Compound & Space group & measured & Method & Remark & Result \\
\hline
V₂ScO₆ & Cm, monoclinic & - & DFT-HSE06 & the magnetic order is undecided & largest site-resolved magnetic moment 0.69 Bohr magnetons; volume magnetization μ0M 0.10 T; energetic preference for ferromagnetism over the lowest-lying alternative ordering 0.0 meV per magnetic atom \\
AlZnTi₂ & P4/mmm, tetragonal & - & DFT-r2SCAN & the magnetic order is undecided & largest site-resolved magnetic moment 0.79 Bohr magnetons; volume magnetization μ0M 0.36 T; unsigned degree of spin polarisation at EF 29 %; energetic preference for ferromagnetism over the lowest-lying alternative ordering 1 meV per magnetic atom \\
PtFe₃ & Fm3̄m, cubic & PtFe3 (Cu3Au (L1_2) type, ordered, Pm-3m): saturation moment per atom 2.2 μB (extrapolated to 0 K, magnetization); PtFe3 (ordered fcc, Pm-3m): ordered moment 2.7 μB (for Fe) & DFT-r2SCAN & - & largest site-resolved magnetic moment 3.15 Bohr magnetons; volume magnetization μ0M 2.11 T; unsigned degree of spin polarisation at EF 54 %; energetic preference for ferromagnetism over the lowest-lying alternative ordering 193 meV per magnetic atom \\
Ir₂Ba₃O₇ & I4/mmm, tetragonal & - & DFT-r2SCAN & - & largest site-resolved magnetic moment 0.36 Bohr magnetons; volume magnetization μ0M 0.00 T; unsigned degree of spin polarisation at EF 0.00 %; energetic preference for ferromagnetism over the lowest-lying alternative ordering -6 meV per magnetic atom \\
TaFeSi & Pnma & - & DFT-r2SCAN & - & largest site-resolved magnetic moment 2.17 Bohr magnetons; volume magnetization μ0M 0.00 T; unsigned degree of spin polarisation at EF 0.00 %; energetic preference for ferromagnetism over the lowest-lying alternative ordering -80 meV per magnetic atom \\
Ga₃Ni₂Eu & Cmcm, orthorhombic & - & DFT-r2SCAN & - & largest site-resolved magnetic moment 6.81 Bohr magnetons; volume magnetization μ0M 0.00 T; unsigned degree of spin polarisation at EF 0.00 %; energetic preference for ferromagnetism over the lowest-lying alternative ordering -6 meV per magnetic atom \\
hexagonal FeCuO₂ & - & FeCuO2 (delafossite, rhombohedral, R-3m): saturation moment per atom 1.25 μB (powder, in a saturating field, 8 K, pulsed-field magnetization); FeCuO2 (R-3m): ordered moment 4.4 μB (for Fe, by neutron diffraction) & DFT-r2SCAN & - & largest site-resolved magnetic moment 3.86 Bohr magnetons; volume magnetization μ0M 0.00 T; energetic preference for ferromagnetism over the lowest-lying alternative ordering -36 meV per magnetic atom \\
Mn₂SiB₂ & P4/mbm, tetragonal & - & DFT-r2SCAN & - & largest site-resolved magnetic moment 2.17 Bohr magnetons; volume magnetization μ0M 0.00 T; unsigned degree of spin polarisation at EF 0.00 %; energetic preference for ferromagnetism over the lowest-lying alternative ordering -95 meV per magnetic atom \\
Ga₂FeMn & Pmmm, orthorhombic & - & DFT-r2SCAN & - & largest site-resolved magnetic moment 3.36 Bohr magnetons; volume magnetization μ0M 0.00 T; unsigned degree of spin polarisation at EF 0.00 %; energetic preference for ferromagnetism over the lowest-lying alternative ordering -73 meV per magnetic atom \\
V₁₆Bi₃O₃₂ & P1, triclinic & - & r2SCAN+U & the magnetic order is undecided & largest site-resolved magnetic moment 1.39 Bohr magnetons; volume magnetization μ0M 0.46 T; energetic preference for ferromagnetism over the lowest-lying alternative ordering 1 meV per magnetic atom \\
orthorhombic MnYO₃ & Pnma, orthorhombic & ordered moment 3.89 μB (for Mn, the amplitude of a sinusoidal modulation, at 1.7 K, by neutron diffraction, on a polycrystal); MnYO3 (hexagonal, P63cm): saturation moment per atom 0.04 μB (in a saturating field, average per Mn over oxygen-deficient strained film on Al2O3 with coexisting ferromagnetic and antiferromagnetic regions, SQUID magnetometry) & DFT-r2SCAN & - & largest site-resolved magnetic moment 3.23 Bohr magnetons; volume magnetization μ0M 0.00 T; energetic preference for ferromagnetism over the lowest-lying alternative ordering -6 meV per magnetic atom \\
Ga₄Co₅Fe & R3̄m, rhombohedral & - & DFT-r2SCAN & - & largest site-resolved magnetic moment 3.03 Bohr magnetons; volume magnetization μ0M 0.00 T; unsigned degree of spin polarisation at EF 0.00 %; energetic preference for ferromagnetism over the lowest-lying alternative ordering -5 meV per magnetic atom \\
tetragonal spinel Ti₂MgO₄ & - & - & DFT-r2SCAN & - & largest site-resolved magnetic moment 0.65 Bohr magnetons; volume magnetization μ0M 0.00 T; energetic preference for ferromagnetism over the lowest-lying alternative ordering -12 meV per magnetic atom \\
LaNiO₄ & P2₁/c, monoclinic & - & DFT-r2SCAN & - & largest site-resolved magnetic moment 0.79 Bohr magnetons; volume magnetization μ0M 0.00 T; energetic preference for ferromagnetism over the lowest-lying alternative ordering -16 meV per magnetic atom \\
O3-NaCrO2 & R-3m & - & r2SCAN+U & - & largest site-resolved magnetic moment 2.45 Bohr magnetons; volume magnetization μ0M 0.00 T; energetic preference for ferromagnetism over the lowest-lying alternative ordering -19 meV per magnetic atom \\
GeMoO₄ & C2/m, monoclinic & - & r2SCAN0 & - & largest site-resolved magnetic moment 0.67 Bohr magnetons; volume magnetization μ0M 0.00 T \\
Fe₁₃Ge₂ & C2/m, monoclinic & - & DFT-r2SCAN & - & largest site-resolved magnetic moment 2.78 Bohr magnetons; volume magnetization μ0M 2.17 T; unsigned degree of spin polarisation at EF 27 %; energetic preference for ferromagnetism over the lowest-lying alternative ordering 92 meV per magnetic atom \\
AlFe₄Ge & P3m1, trigonal & - & DFT-r2SCAN & - & largest site-resolved magnetic moment 2.81 Bohr magnetons; volume magnetization μ0M 0.93 T \\
spinel Cr₂MnS₄ & Fd3̄m, cubic & ordered moment 4.7 μB (powder, for Mn, 4.2 K, neutron diffraction), saturation moment per atom 0.181 μB (spinel, 4.2 K, at 10 kOe) & DFT-r2SCAN & - & largest site-resolved magnetic moment 4.14 Bohr magnetons; volume magnetization μ0M 0.54 T; energetic preference for ferromagnetism over the lowest-lying alternative ordering -5 meV per magnetic atom \\
colquiriite-type CrCaLiF₆ & - & - & r2SCAN+U & the magnetic order is undecided & largest site-resolved magnetic moment 2.41 Bohr magnetons; volume magnetization μ0M 0.32 T; energetic preference for ferromagnetism over the lowest-lying alternative ordering 0.0 meV per magnetic atom \\
CoCaBaN₂ & C2/m, monoclinic & - & DFT-r2SCAN & - & largest site-resolved magnetic moment 1.63 Bohr magnetons; volume magnetization μ0M 0.00 T; energetic preference for ferromagnetism over the lowest-lying alternative ordering -135 meV per magnetic atom \\
NbLaSi & P4/nmm, tetragonal & - & DFT-r2SCAN & - & largest site-resolved magnetic moment 0.11 Bohr magnetons; volume magnetization μ0M 0.00 T; unsigned degree of spin polarisation at EF 0.00 %; energetic preference for ferromagnetism over the lowest-lying alternative ordering -7 meV per magnetic atom \\
V₂Ca₃O₇ & Cmc2₁, orthorhombic & - & DFT-HSE06 & the magnetic order is undecided & largest site-resolved magnetic moment 0.77 Bohr magnetons; volume magnetization μ0M 0.17 T \\
NiLiO₂ & C2/m, monoclinic & - & DFT-r2SCAN & the magnetic order is undecided & largest site-resolved magnetic moment 0.82 Bohr magnetons; volume magnetization μ0M 0.00 T; energetic preference for ferromagnetism over the lowest-lying alternative ordering -1 meV per magnetic atom \\